| Compound | Space group | System | Method | Remark | Calculated band gap [eV] | lab value |
|---|---|---|---|---|---|---|
| monoclinic LaY2LuO6 | Pm, No. 6 | +2.25% [001]/[010] shear strain | r2SCAN | - | 4.49 | - |
| CrBr2 | C2/m | at 3 GPa | PBEsol0 | not the ground state | 3.03 | - |
| HfTiS2Se2 | - | isolated sheet | PBEsol | doubtful: the gap is so narrow that the bands may be crossed or inverted | 0.06 | - |
| trigonal GaAl5N6 | P31m, No. 157 | +2% isotropic strain within the (11-20) plane | PBE | - | 3.34 | - |
| cubic CsTlI3 | Fm-3m, No. 225 | - | HSE06 | - | 0.00 | - |
| tetragonal InGaP2 | P-4m2, No. 115 | at the lattice parameters of InGaAs2 | PBEsol | - | 0.24 | unstrained InGaP2 (alloy, F-43m): band gap = 1.9 eV (295 K) |
| orthorhombic PbHg4Se5 | Imm2, No. 44 | - | PBE+D3(BJ) | - | 0.62 | - |
| Pt2PdNiSi4 | Pm | -1.5% biaxial strain in the (010) plane, other dimensions held | LDA | - | 0.00 | - |
| GaAlO3 | R3m | - | PBE+D3(BJ) | - | 1.93 | GaAlO3 (alloy, R-3c): band gap = 6.45 eV (film, XPS energy-loss onset) |
| orthorhombic MgGeSb2 | Pna2_1, No. 33 | - | r²SCANh | - | 1.12 | - |
| tetragonal TaVS8 | P422, No. 89 | at the lattice parameters of TaNbS8 | HSE06 | - | 0.00 | - |
| monoclinic Ru2GeSi | P2_1, No. 4 | [010] axis strained uniaxially by +1.5% | HSE06 | doubtful: the step to a band edge, which was taken from another method's bands, may not hold here | 0.54 | unstrained RuSi0.5Ge0.5 (alloy, P213): band gap = 0.2 eV (electrical transport) |
| 3C-silicon carbide | - | - | GW (G0W0 from PBE) | - | 2.14 | band gap = 2.3 eV (β (cubic, 3C)) |
| orthorhombic WMoO6 | Amm2, No. 38 | - | vdW-DF-C09 | - | 0.00 | - |
| monoclinic Ge2STe | Cm, No. 8 | - | LDA | - | 0.45 | - |
| ZnTe | F-43m | - | GW (G0W0 from LDA) | - | 1.94 | band gap = 2.26 eV |
| rhombohedral Zn3InAlO6 | R3m, No. 160 | -1% isotropic strain within the (0001) plane | HSEsol | - | 2.97 | - |
| gallium(III) phosphide | - | - | B3PW91 | doubtful: the step to a band edge, which was taken from another method's bands, may not hold here | 2.72 | band gap = 2.26 eV (zinc blende, indirect) |
| rhombohedral MgCdZn3S5 | R3m, No. 160 | - | PBE+D4 | - | 1.65 | - |
| MgI2 | R-3m | -1.6% biaxial strain in the (0001) plane | mBJ | - | 4.18 | - |
| TlAlO2 | Fd-3m | on the lattice of KAlO2 | PBE | - | 2.21 | - |
| trigonal ScIn2BN4 | P3m1, No. 156 | - | PBEsol0 | - | 2.26 | - |
| indium monosulfide | - | isolated sheet, uniaxial strain of +3.2% in the sheet plane, transverse to the shortest primitive vector, no Poisson relaxation | LDA | - | 1.61 | - |
| tetragonal LaPdRuSn2 | I-4m2, No. 119 | [001] axis strained uniaxially by +1.6% | PBEsol | - | 0.00 | - |